First-principles data

| Crystal | Space group | Case | Theory | Remark | Theoretical E_gap [eV] | experiment |
|---|---|---|---|---|---|---|
| monoclinic Li2ZrO3 | C2/c | - | BLYP | - | 3.98 | smallest direct gap 5.5 eV (powder, UV-vis diffuse reflectance) |
| In4Te3 | Pnnm | on the r2SCAN+rVV10 structure | HISS | - | 0.61 | band gap 0.46 eV |
| Cu3Ba2NaS5 | C2/m, monoclinic | using the r²SCAN-relaxed structure | HISS | - | 2.00 | - |
| demicheleite-(Br) (bismuth sulfobromide) | Pnma, orthorhombic | - | hybrid DFT (HSE06) | - | 2.70 | band gap 1.88 eV (SbSI type) |
| AlVTe2O8 | P21/c | on the r2SCAN+rVV10 structure | HISS | - | 4.46 | band gap 2.9 eV (UV-vis diffuse reflectance) |
| niobium pentabromide | P-1, triclinic | - | r2SCAN0 | - | 3.50 | NbBr5 (phase not stated): band gap 2.0 eV |
| distorted-rutile niobium dioxide | I4_1/a, tetragonal | - | hybrid DFT (HSE06) | - | 1.54 | band gap 0.88 eV |
| silver tungstate | Pnn2, orthorhombic | - | LAK | - | 2.35 | optical gap 3.22 eV (at an unstated temperature, on a commercial sample) |
| SiS2-type beryllium bromide | - | - | RPBE | it relaxed far from the starting structure | 5.17 | - |
| VPbO3Cl | Pnma, orthorhombic | - | r2SCAN+D3 | - | 2.34 | band gap 2.25 eV (powder, diffuse reflectance) |
| ZnSO4·7H2O | P212121 | - | HSEsol | - | 6.95 | - |
| KSb5S8 | Pc, monoclinic | at the r2SCAN+rVV10 geometry | r2SCANh | - | 2.26 | optical gap 1.82 eV (crystalline) |